Task: estimate the DD-r²SCANH result for ordered Ba0.5Ca0.5Te (#123).
Answer: calculated energy gap 2.85 eV

Q: What does HSE06 hybrid DFT give for AgSrI3Br3 (#1)?
A: The calculated energy gap is 0.00 eV.

Q: What does HSE06 hybrid DFT give for Li5H4F (#12)?
A: The calculated energy gap is 5.17 eV.

Task: estimate the DD-r²SCANH result for Al2SrO4 (#5) ((010) plane strained biaxially by -0.75%).
Answer: calculated energy gap 8.01 eV
Experiment gives unstrained Al2SrO4 (P21) an optical gap of 6.5 eV (onset of fundamental absorption in VUV spectra).

Task: estimate the DFT-LDA result for GaAu2Mn (#225) (uniaxial strain ∥ [110]: +1.2%).
Answer: calculated energy gap 0.00 eV

Task: estimate the optB88-vdW result for CO2 (C2) (-3% biaxial strain in the (001) plane).
Answer: calculated energy gap 7.65 eV

Q: What does HSE06 hybrid DFT give for V2Si (I4/mcm) (on the lattice of Mo2Si)?
A: The calculated energy gap is 0.00 eV.

Q: What does r2SCAN meta-GGA give for SnNiIn (#216)?
A: The calculated energy gap is 0.00 eV.

Task: estimate the DD-r²SCANH result for BN (F-43m).
Answer: calculated energy gap 6.59 eV
Measurements on it find a band gap of 6.36 eV (zinc blende, 8 K, luminescence excitation spectroscopy).

Q: What does MGGAC give for InS (#194)?
A: The calculated energy gap is 1.97 eV.
In experiments on InS (Pnnm), the band gap is 1.9 eV (single crystal, 300 K, optical measurements).

Task: estimate the HSE06 hybrid DFT result for ordered In0.75Al0.25As (#160) (uniaxial strain ∥ [11-20]: +2.4%).
Answer: calculated energy gap 0.67 eV

Task: estimate the vdW-DF-cx result for ordered Cd0.2Zn0.8Te (#119).
Answer: calculated energy gap 1.07 eV

Task: estimate the GGA-PBEsol result for BaAg2SnS4 (I222).
Answer: calculated energy gap 0.24 eV
Measurements on BaAg2SnS4 (I222) find a band gap of 1.77 eV (orthorhombic, single crystal).

Q: What does r²SCANh give for SrLi4As2 (#166)?
A: The calculated energy gap is 1.71 eV.

Q: What does HSE06 hybrid DFT give for InAgLi2Cl6 (#146)?
A: The calculated energy gap is 3.70 eV.

Q: What does TM give for Cu3TaSeS2Te (Cm)?
A: The calculated energy gap is 1.44 eV.

Task: estimate the HSE06 hybrid DFT result for CuAlW2O8 (C2/c).
Answer: calculated energy gap 2.25 eV

Q: What does revPBE0 give for BaSr2Bi2 (P-3m1) (on the lattice of BaSr2Sb2)?
A: The calculated energy gap is 2.11 eV.

Q: What does HSE06 hybrid DFT give for KIrS2 (R3m) (-1.5% uniaxial strain along [0001])?
A: The calculated energy gap is 2.30 eV.

Q: What does MN12-SX give for YPd2In (P63/mmc) (at 9 GPa)?
A: The calculated energy gap is 0.00 eV.

Task: estimate the r²SCAN+D3(BJ) result for ordered P2Se0.5S0.5 (#2).
Answer: calculated energy gap 0.44 eV

Q: What does DD-r²SCANH+SOC give for ZrRb2Cl2I4 (#12) (+1.5% (001) biaxial strain, out-of-plane dimension fixed)?
A: The calculated energy gap is 4.11 eV.

Q: What does GLLB-SC give for trirutile Ta2MgO6 (uniaxial strain ∥ [110]: -0.8%)?
A: The calculated energy gap is 5.35 eV.
When unstrained Ta2MgO6 (P42/mnm) is measured, the band gap is 4.28 eV (absorption edge in optical transmission).

Task: estimate the GGA-PBEsol result for ordered Mg0.25Hg0.25Zn0.25Cd0.25Te (#8).
Answer: calculated energy gap 0.56 eV

Task: estimate the HSE06 hybrid DFT result for TiAg2MgSe4 (#82) (+0.75% [110]/[001] shear strain).
Answer: calculated energy gap 2.00 eV

Task: estimate the HSE06 hybrid DFT result for TaAlO4 (#216).
Answer: calculated energy gap 6.44 eV

Q: What does DFT-LDA give for NaCs3Te (#221)?
A: The calculated energy gap is 0.31 eV.

Q: What does GGA-PBEsol give for AgPdLu2 (#123) (uniaxial strain ∥ [110]: +1%)?
A: The calculated energy gap is 0.00 eV.

Task: estimate the HSE12s result for Cu2LaMg (#225) ((111) plane strained biaxially by +2.4%).
Answer: calculated energy gap 0.00 eV

Task: estimate the MS-PBEl result for IrTiAs (#189).
Answer: calculated energy gap 0.00 eV

Task: estimate the HISS result for ordered Mo0.75W0.25O3 (#8).
Answer: calculated energy gap 2.95 eV

Task: estimate the HSE06 hybrid DFT result for AlRuNb (#63) (in the ZrRuAl lattice).
Answer: calculated energy gap 0.00 eV